| compound | space group | system | experiment | theory | V/N [Å³/atom] |
|---|---|---|---|---|---|
| Si3 Sn1 | Imm2 | [001] axis strained uniaxially by +0.8% | - | GFN1-xTB (tight binding) | 24 |
| C3 Nb1 Ta2 V3 | P3m1 | - | - | r²SCAN+D3(BJ)-ATM | 12 |
| Al4 As1 P3 | R3m | under 6 GPa | - | PBEsol | 20 |
| CuZr2 | C2/m | at 7.5 GPa | CuZr2 (I4/mmm) at ambient pressure: volume 19.33 Å³/atom (diffraction) | r2SCAN | 18 |
| Al3 As2 P1 | I-4m2 | under biaxial strain of +1% in the (001) plane | - | PBEsol+D3 | 22 |
| Hf1 O6 Sc2 Zn1 | R-3 | - | - | TM | 12 |
| Cs1 F7 Lu1 Y1 | Amm2 | - | - | r²SCAN+D3(BJ) | 17 |
| BaSrBiBr | R-3m | - | - | TPSSh | 42 |
| Na2 Pb1 S3 Se1 Th1 | Pm | - | - | r2SCAN | 26 |
| Cd2 In1 Na1 S4 | I-42m | - | - | LDA | 25 |
| C2 N3 Ta2 W3 | P3m1 | - | - | PET-OMAD-S (machine-learned potential) | 10 |
| Ag1 Au1 Ti6 | Pm-3 | - | - | HSE06 | 17 |
| Nb2GaC MAX phase | P63/mmc | - | - | PET-OMAD-S (machine-learned potential) | 14 |
| P2 S1 Se3 Zr4 | Pm | [100] axis strained uniaxially by -2.25% | - | r²SCAN+D3(BJ) | 22 |
| HgZn2SSe2 | P3m1 | - | - | PBEsol+D3 | 23 |
| stannite Cu2CdGeTe4 | - | - | - | r2SCAN | 29 |
| Cs1 Li1 O2 Zn1 | P3m1 | - | - | LAK | 15 |
| Al1 C1 Nb2 | Cm | - | - | BEEF-vdW | 15 |
| Al2BiSbTe4 | P2/m | at 2 GPa | - | r2SCAN | 27 |
| Al1 Ga1 S1 Se2 Te1 Zn1 | P1 | - | - | HSE06 | 25 |
| Cl1 I3 Rb2 Zn1 | Immm | - | - | r2SCAN | 38 |
| Al1 As2 Ga2 In1 N2 | Pm | - | - | PBEsol | 17 |
| Bi3 Cs3 S5 Se1 | Cm | - | - | PET-OMAD-S (machine-learned potential) | 30 |
| RuCuGa2 | P4/mmm | - | - | GAM | 14 |